compound  symmetry  case  method  remark  result  observed
Bi₂ZnSr  I4/mmm  -  r2SCAN+rVV10  -  formation energy -0.5 eV atom⁻¹  -
weberite-type TaLa₃O₇  -  -  r2SCAN with the gap of HSE06, with independent particles  -  max. principal optical refractive index extrapolated to zero photon energy 2.05; Wemple–DiDomenico oscillator energy 9.4 eV  -
AuLa₄Te₃  Pm3̄m  -  r²SCAN  the magnetic order is undecided  maximum on-site magnetic moment 0.14 μB; net magnetization 0.06 T; magnitude of the spin polarization at the Fermi level 42 %; energy change from FM to the most stable non-FM ordering 3 meV per magnetic atom  -
IrFe₃Sc₂  P6₃/mmc  -  r²SCAN  -  formation energy -0.4 eV atom⁻¹  -
BiGaSe3  P21/m  (101) surface  r²SCAN  -  ionisation energy 5.7 eV  -
Ga₂GeTe  I4̄2d  -  r²SCAN  -  magnetic moment per atom 0.0 μB per atom  -
hcp Ru  P6₃/mmc  -  r²SCAN  -  300 K resistivity of 8-nm-wide square nanowires from r2SCAN, corrected for spin-orbit interaction where applicable 8.7 μΩ cm; Drude relaxation time at 300 K (r2SCAN, with any spin-orbit correction) 9.4 fs; r2SCAN Ziman electron-phonon resistivity at 77 K, SOC-corrected where applicable 0.67 μΩ cm; ħω_p (r2SCAN, incl. any SOC correction) 9.00 eV; temperature coefficient of resistivity (TCR) due to electron-phonon scattering at 300 K 0.383 % per K; resistivity anisotropy ρ_max/ρ_min (r2SCAN, with any spin-orbit correction) 1.31  -
Co₃P₆O₂₀  C222₁  -  r2SCAN+U  -  formation energy -2.0 eV atom⁻¹  -
MgTi2O2(PO4)2  P21/c  -  r2SCAN0  -  volume 11 Å³/atom  -
Fe₃Cu₂S₁₀  P1  -  r²SCAN  the magnetic order is undecided  maximum on-site magnetic moment 0.35 μB; net magnetization 0.05 T; magnitude of the spin polarization at the Fermi level 33 %; energy change from FM to the most stable non-FM ordering 0.0 meV per magnetic atom  -
ZnCd₄Te₅  I4̄  -  r²SCAN  -  computed band-gap energy 1.3 eV  ZnCd4Te5 (alloy, F-43m): band gap = 1.57 eV (300 K, optical transmission cut-on)
CuBa₂LiN₂  P4₂/mnm  -  Meep, on r2SCAN+rVV10  -  WGP extinction ratio at 193 nm 18.6 dB; wire-grid transmittance T at λ = 193 nm 28 %  -
Bi2ZnB2O7  Pba2  -  r²SCAN  -  hydrostatic piezoelectric charge coefficient 3.9 pC/N; minimum principal strain per unit electric field along the polar axis -1.9 pC/N; max. piezoelectric shear coefficient d_shear 7.3 pC/N; maximum thickness-shear mode (TSM) coupling k² 1.6 %; clamped-film sensing figure of merit 3.5 GV/m  -
alpha-Na2PtO3  C2/c  -  TASK  -  computed difference between the minimum direct gap and the fundamental gap with the TASK functional 0.11 eV  -
Co₅Fe₃  Cmmm  -  r²SCAN  -  formation energy -0.2 eV atom⁻¹  -
CuY₃O₆  P1̄  -  Meep, on r2SCAN+U with the gap of HSE06  -  WGP extinction ratio at 193 nm 3.8 dB; wire-grid transmittance T at λ = 193 nm 71 %  -